{"formula": "aluminum oxide (0001)", "sg": "P3_121", "case": "11.0 Å film", "xc": "r²SCAN", "ionization potential [eV]": 7.34}
{"formula": "zinc-blende ZnS (110)", "case": "3.8 Å film", "experiment": "ionisation energy = 7.5 eV ((110) face, photoemission)", "xc": "rev-vdW-DF2", "ionization potential [eV]": 6.24}
{"formula": "α-cristobalite SiO2", "sg": "P41212", "case": "(001) surface, 10.7 Å film", "experiment": "SiO2 (amorphous): ionisation energy = 9.4 eV", "xc": "r²SCAN", "ionization potential [eV]": 8.49}
{"formula": "diamond cubic silicon (110)", "sg": "Fd-3m", "case": "7.7 Å film, hydrogen-capped", "xc": "GGA-PBEsol", "ionization potential [eV]": 4.75}
{"formula": "Al5Ga3Te4Se4", "case": "neutral Se vacancy (site 2 of 3) in a sheet, 32-atom cell", "xc": "GGA-PBEsol", "remark": "doubtful", "ionization potential [eV]": 5.14}
{"formula": "zinc-blende cadmium sulphide (110)", "sg": "F-43m", "case": "8.4 Å film", "experiment": "CdS (phase not stated): ionisation energy = 6.7 eV (single crystal, (110) face, 1x1 surface)", "xc": "PBE+D3(BJ)", "ionization potential [eV]": 6.02}
{"formula": "B2CSe", "sg": "R3m", "case": "sheet, 2 layers", "xc": "DFT-LDA", "remark": "doubtful", "ionization potential [eV]": 4.39}
{"formula": "Mg2CdO3 (10-10)", "sg": "P-3m1", "case": "5.4 Å film", "xc": "GGA-PBE", "ionization potential [eV]": 2.79}
{"formula": "rock-salt CsBr", "sg": "Fm-3m", "case": "(001) surface, 10.8 Å film", "experiment": "CsBr (Pm-3m): ionisation energy = 7.29 eV (photoelectric threshold)", "xc": "r²SCAN", "ionization potential [eV]": 5.92}
{"formula": "rock-salt magnesia (001)", "case": "12.6 Å film", "experiment": "MgO (Fm-3m): ionisation energy = 9.1 eV (UPS)", "xc": "GGA-PBE", "ionization potential [eV]": 5.23}
{"formula": "HfPtS2Se2", "sg": "Pm", "case": "sheet, 2 layers", "xc": "GGA-PBEsol", "remark": "doubtful", "ionization potential [eV]": 5.78}
{"formula": "ordered Mg0.25Cd0.25Zn0.5S (11-20)", "sg": "R3m", "case": "9.8 Å film", "xc": "vdW-DF-cx", "ionization potential [eV]": 5.92}